antiperovskite Sr3SnO in Pm-3m; hybrid DFT (HSE06); cell volume per atom: 27 Å³/atom
cubic Mn3Pt in Pm-3m, ferromagnetic alignment; r2SCAN+SOC; DOS within ~0.2 eV of E_F: 1.149 states/eV per atom; maximum local spin moment: 3.124 Bohr magnetons; largest magnitude of the atomic orbital moment μ_L: 0.057 Bohr magnetons; vs experiment: Mn3Pt (Pm-3m): ordered moment 3 μB (for Mn, give or take 0.3, at 77 K, by neutron diffraction, on a powder)
tetragonal Sr2Pd4As3Pb in P-4m2; SOGGA; formation energy per atom: -0.7 eV/atom
cubic BaNbS3 in Pm-3m, (001) in-plane biaxial strain of +1.5%; hybrid DFT (HSE06); cell volume per atom: 23 Å³/atom
trigonal TeAsBr in P3m1; PET-MAD-S 1.6+D3(BJ) (machine-learned potential) (remark: without LO-TO splitting); highest Γ-point phonon frequency: 227 cm-1
NbPt3 in P21/m, -3.6% biaxial strain in the (010) plane, other dimensions held; DFT (r2SCAN); DOS within ~0.4 eV of E_F: 0.439 states/eV per atom; energy difference ΔE with respect to the unstrained lattice: 91.25 meV per atom; average in-plane stress (tensile positive): -28.31 GPa
rhombohedral MgCN2 in R-3m, [0001] axis strained uniaxially by -1%; DFT (PBEsol); m_h* (harmonic average over directions): 1.170 mₑ; energy difference ΔE with respect to the unstrained lattice: 1.160 meV per atom; uniaxial stress (+ tensile, − compressive): -3.399 GPa
monoclinic SnGeSi3 in C2/m; DFT (PBEsol) (remark: doubtful: the gap is so narrow that the bands may be inverted); m_h* (harmonic average over directions): 0.141 mₑ